According to hybrid DFT (HSE06), the lutetium sulfide Lu3S4 (C2/m, no. 12) has an atomic volume of 22.7 Å³/atom.
At the PET-MAD-S 1.6 (machine-learned potential) level, BiGa2Rh4V4Sb (I-4, no. 82) (remark: without LO-TO splitting) shows a highest phonon wavenumber at q = 0 (without LO–TO splitting) of 273 1/cm.
According to DFT-PBEsol, intermetallic WAl (P-1, no. 2) (on the lattice of WPt) has a resistivity ρ at 300 K of 11.4 micro-ohm cm.
At the r2SCAN-L level, LaNi2As2 (I4/mmm) shows a density of states within about 0.2 eV of the Fermi energy of 0.541 states/eV per atom.
According to DFT (r2SCAN), CuPtNiAl3 (P4mm) has an atomic volume of 13.0 Å³/atom.
According to DFT-PBEsol, intermetallic BaPdZn2 (R-3m, no. 166) has a density of states within about 0.2 eV of the Fermi energy of 0.608 states/eV per atom and an average vF of 4.883 10⁵ m/s.
According to DFT-PBEsol, Cu2ZnSiO4 (C2/m) (remark: without LO-TO splitting) has a highest phonon wavenumber at q = 0 (without LO–TO splitting) of 763 1/cm.
According to DFT-PBEsol, K2CsAsO4 (I-42m, no. 121) has an atomic volume of 19.9 Å³/atom.
According to HLE16, CdZn3O4 (R-3m) has a calculated minimum direct band gap of 1.863 eV. In the lab, CdZn3O4 (alloy, P63mc) shows a band gap of 2.46 eV (film, near-band-edge luminescence).
According to HISS, AlGa3N2P2 (Cmm2, no. 35) has a calculated minimum direct band gap of 0.881 eV.
At the PET-OMat-S (machine-learned potential) level, BaSrZn4 (Imm2) (remark: doubtful: it relaxed to a cell whose proportions differ from the given one's by over 8%) shows a formation energy per atom of -0.21 eV atom⁻¹.
According to EAM (force field), intermetallic Mg2ZrCu (I4/mmm, no. 139) has a K0 of 82 GPa.
At the DFT (r2SCAN) level, SnGeSi4 (P3m1) shows an atomic volume of 22.8 Å³/atom.
At the r2SCAN+D3(BJ) level, NdHI2 (P6_3/mmc, no. 194) shows a net magnetization of 0.75 μ_B/atom.
At the DFT (r2SCAN) level, NbWS3Te (P3m1, no. 156) (remark: doubtful: it includes the strain energy of another functional's geometry) shows a formation energy per atom of -0.83 eV atom⁻¹.
According to DFT (r2SCAN), Sn2Cd3SSe4 (Imm2) has an atomic volume of 31.6 Å³/atom.
At the DFT-PBEsol level, rock-salt BaTe (Fm-3m, no. 225) (at 1 GPa) shows a calculated minimum direct band gap of 1.717 eV.
According to DFT (r2SCAN), the sodium beryllium arsenide NaBe4As3 (P4/mmm, no. 123) has a formation energy per atom of -0.30 eV atom⁻¹.
According to DFT (r2SCAN), the yttrium niobium oxide YNbO4 (I4_1/amd, no. 141) (+3% shear strain between [100] and [001]) has an E_strained − E_unstrained of 1.352 meV per atom and a τ of 0.986 GPa.
According to DFT (LDA), AsSeBr (P2_1/m, no. 11) has an atomic volume of 24.6 Å³/atom.
According to DFT (LDA), intermetallic Ir4CuPd5 (P2/m, no. 10) has an atomic volume of 13.7 Å³/atom.
According to hybrid DFT (HSE06), Sr4SiGeO8 (F222, no. 22) has a lowest optical phonon frequency at Γ (imaginary shown as negative) of 72.73 1/cm.
According to DFT (r2SCAN), the palladium germanide PdGe2 (Pnnm, no. 58) has an atomic volume of 17.6 Å³/atom.
According to PET-OMat-S+D3(BJ) (machine-learned potential), SnHfSSe3 (P3m1, no. 156) (at 1 GPa) has an atomic volume of 23.5 Å³/atom.
At the DFT (r2SCAN) level, KBrCl2 (R-3m) (+3% shear strain between [1-100] and [0001]) shows an E_strained − E_unstrained of -0.040 meV per atom and a τ of -0.012 GPa.
At the mTASK level, the rubidium silver thorium sulfide Rb2Ag2ThS4 (C2/m, no. 12) (on the lattice of K2Ag2ThS4) shows a calculated electronic band gap of 2.76 eV.
At the DFT-PBEsol level, ordered ZnS0.25Se0.75 (I-42m, no. 121) (-1% uniaxial strain along [001]) (remark: without LO-TO splitting) shows a highest phonon wavenumber at q = 0 (without LO–TO splitting) of 299 1/cm.
According to PET-MAD-S 1.6 (machine-learned potential), ordered Mg0.5Hg0.5Se (P2_1/m, no. 11) has a lattice thermal conductivity at 300 K, averaged over x, y and z of 1.400 W m-1 K-1 and an orientation-averaged phonon thermal conductivity at 300 K for isotopically pure material of 1.411 W m-1 K-1.
According to DFT (r2SCAN), Zn2Pb3S2Se3 (R3m, no. 160) (remark: doubtful) has an electron effective mass m* of 0.26 m₀.
According to optB86b-vdW, LaZn2HgSi (I4mm) has a density of states within about 0.2 eV of the Fermi energy of 0.260 states/eV per atom.
At the hybrid DFT (HSE06) level, GaB4AsP3Sb (P1) shows a calculated electronic band gap of 1.62 eV.
At the hybrid DFT (HSE06) level, the tantalum molybdenum nitride TaMo2N3 (R32, no. 155) shows a formation energy per atom of -0.60 eV atom⁻¹.